First-principles data

DFT-r2SCAN gives orthorhombic CaO2S (space group Aea2) a calculated bandgap energy of 2.21 eV.
HSEsol gives orthorhombic O4SbSc (space group Cmmm) a calculated bandgap energy of 3.27 eV.
DFT-HSE06 predicts that tetragonal AgAs2Ga3Se2 (space group P-4m2) has a calculated bandgap energy of 0.91 eV.
GW (G0W0 from r2SCAN) gives monoclinic Cs2H2STe (space group Pm) a calculated bandgap energy of 5.00 eV.
DFT-r2SCAN gives tetragonal AlCuNi (space group P4mm) a calculated bandgap energy of 0.00 eV.
DFT-r2SCAN gives YBC (space group P-6m2) a calculated bandgap energy of 0.00 eV.
DD-RSH-CAM predicts that orthorhombic S3Sr (space group Aea2) has a calculated bandgap energy of 2.69 eV.
vdW-DF-cx+U gives CaEuSn4 (space group P2/m) a calculated bandgap energy of 0.00 eV.
r2SCAN+rVV10 gives Hf2N2Se (space group P63/mmc) a calculated bandgap energy of 0.93 eV.
DFT-HSE06 predicts that rhombohedral AuRhS2 (space group R-3m) has a calculated bandgap energy of 1.62 eV.
HSEsol predicts that orthorhombic As3BGaIn (space group Imm2) has a calculated bandgap energy of 0.67 eV.
Experiment gives unstrained BeO (P63mc) a band gap of 10.59 eV (ground-state structure, not zinc-blende). evGW@r2SCAN predicts that tetragonal BeO (space group P4_2/mnm) (+2% equibiaxial strain in (110)) has a calculated bandgap energy of 10.66 eV.
In the lab, CuN2Ta (delafossite, R-3m) shows a band gap of 1.5 eV (powder, diffuse reflectance). LDA (VWN) predicts that tetragonal CuN2Ta (space group P4/mmm) has a calculated bandgap energy of 0.00 eV.
DFT (LDA) gives Cd2Zn3STe4 (space group R3m) a calculated bandgap energy of 0.17 eV.
DFT-HSE06 predicts that BeMg2Zn2Te5 (space group R3m) has a calculated bandgap energy of 2.66 eV.
DFT-r2SCAN gives tetragonal GeO8SiSn2 (space group I-4m2) a calculated bandgap energy of 2.52 eV.
DFT (LDA) predicts that orthorhombic AlNbRu3Ti (space group Amm2) has a calculated bandgap energy of 0.00 eV.
DFT-HSE06 gives orthorhombic BiIrS (space group Pca2_1) a calculated bandgap energy of 1.27 eV.
DFT-HSE06 predicts that tetragonal AlAs3B2 (space group I-4m2) (P = 10 GPa) has a calculated bandgap energy of 1.15 eV.
DFT-HSE06 gives orthorhombic AlIn2N4Sc (space group Cmmm) (P = 4.5 GPa) a calculated bandgap energy of 2.40 eV.
DD-r2SCANH gives tetragonal CaMgO2 (space group P4/nmm) a calculated bandgap energy of 6.01 eV.
Experimentally, Br2Sn (Pnma) has a band gap of 3.4 eV (powder, 300 K, diffuse reflectance). rSCAN predicts that monoclinic Br2Sn (space group C2/m) has a calculated bandgap energy of 2.06 eV.
DFT-PBEsol predicts that rhombohedral Al2GaInN4 (space group R-3m) (+2% equibiaxial strain in (0001)) has a calculated bandgap energy of 1.74 eV.
evGW0@PBEsol predicts that trigonal O6Si2Zr (space group P-31m) has a calculated bandgap energy of 6.39 eV.